Compound; Symmetry; Case; Functional; Remark; Result; measured
B3N2As; P-6m2; -; rev-vdW-DF2; -; "density 3.349 g/cm³; mean distance to the nearest neighbour 1.787 Å; lattice constant a 2.553 Å; lattice constant c 23.79 Å; mean distance from the As site to its 3 nearest neighbours 2.415 Å"; -
In2NAs; Pmn21; biaxial ε_∥ = +1.2%, (001) plane; PW91; -; mean in-plane stress, positive in tension 1.460 GPa; -
Sb2Se2Te; R-3m; biaxial ε_∥ = +2%, (0001) plane; PBE+D3(BJ); -; "energy relative to the unstrained cell 5.334 meV/atom; mean in-plane stress, positive in tension 1.525 GPa"; -
PtNi7Ge2Si6; Pm; -; DFT-PBEsol; -; formation energy -0.55 eV/atom; -
CsRbO; F-43m; biaxial ε_∥ = -1%, (001) plane; GW (G₀W₀@PBEsol); -; calculated band gap 2.78 eV; -
Sr2PbTiO6; P4/mmm; -; AM05; -; electron effective mass 0.20 m_e; -
NbSiC2; P63mc; -; MACE-MPA-0 (machine-learned potential); -; "shear modulus (Hill average) 58.61 GPa; Young's modulus (Hill average) 156.9 GPa; elastic constant C11 270.2 GPa; elastic constant C12 119.0 GPa; elastic constant C13 128.2 GPa; elastic constant C33 188.9 GPa"; -
CuFeNi4O8; F-43m; -; PBE+U; -; lattice constant a 8.323 Å; -
B1 NbC; -; biaxial ε_∥ = -4.5%, (111) plane; MEAM (force field); -; lowest optical phonon at the zone centre (negative if imaginary) 458.9 cm⁻¹; -
In2SbAs; P-4m2; -; DFT-PBEsol; -; "elastic constant C44 29.54 GPa; Poisson's ratio (Hill average) 0.297; Vickers hardness (empirical estimate) 3.413 GPa; longitudinal speed of sound in a polycrystal 3.727 km/s; transverse speed of sound in a polycrystal 2.002 km/s; elastic Debye temperature 211.0 K"; -
bromellite (BeO); -; biaxial ε_∥ = +0.8%, (10-10) plane; Tersoff (force field); -; "energy relative to the unstrained cell 1.508 meV/atom; mean in-plane stress, positive in tension 4.014 GPa"; -
GaInN2; P3m1; -; GW (G₀W₀@PBE); -; calculated smallest direct gap 0.954 eV; In0.5Ga0.5N (alloy, wurtzite, P63mc): band gap 1.75 eV (film, 295 K, optical absorption)
GeSc2Se2Te2; Imm2; -; SevenNet-l3i5 (machine-learned potential); -; lowest optical phonon at the zone centre (negative if imaginary) -95.54 cm⁻¹; -
TiMoN2; P-3m1; on the lattice of ZrMoN2; r2SCAN+rVV10; -; mean Fermi velocity 3.275 10⁵ m/s; -
Ag3Cu3Sb2; Pmm2; -; PBE+SOC; doubtful: it includes the strain energy of another functional's geometry; formation energy 0.20 eV/atom; -
Al2B3N5; C2; -; PBE0; -; calculated band gap 5.32 eV; -
ordered LiTa0.5Nb0.5O3; R-3; -; MACE-MPA-0+D3(BJ) (machine-learned potential); -; bulk modulus 147 GPa; -
Co3Al5; Pm; biaxial ε_∥ = +1%, (001) plane; DFT-PBEsol; -; "longest distance from Al to its first shell of neighbours 2.866 Å; strain normal to the (001) plane -0.649 %"; -
La3Sn4; Cmcm; -1.5% uniaxial strain along [010]; DFT-PBE; -; "density of states within about 0.4 eV of the Fermi level 0.531 states/eV per atom; energy relative to the unstrained cell 1.838 meV/atom; uniaxial stress, positive in tension -1.220 GPa"; -
SnSi5C6; P3m1; -; PET-OMat-S (machine-learned potential); -; "elastic constant C44 135.5 GPa; Poisson's ratio (Hill average) 0.169; Vickers hardness (empirical estimate) 23.52 GPa; longitudinal speed of sound in a polycrystal 9.865 km/s; transverse speed of sound in a polycrystal 6.227 km/s; elastic Debye temperature 906.1 K"; -
Ta2TiMoC2; P3m1; -; DFT-r2SCAN; -; "density 11.06 g/cm³; mean distance to the nearest neighbour 2.158 Å; lattice constant a 3.076 Å; lattice constant c 9.703 Å; mean distance from the Ti site to its 3 nearest neighbours 2.138 Å"; -
Mg2CdSn5O8; Pm; -; MACE-MPA-0+D3(BJ) (machine-learned potential); -; volume 17.1 Å³/atom; -
ordered Mg0.5Zn0.5; Fd-3m; -; DFT-r2SCAN; -; volume 17.2 Å³/atom; -
beta-LiAl; Fd-3m; -; DFT-PBE; -; lowest optical phonon at the zone centre (negative if imaginary) 266.9 cm⁻¹; -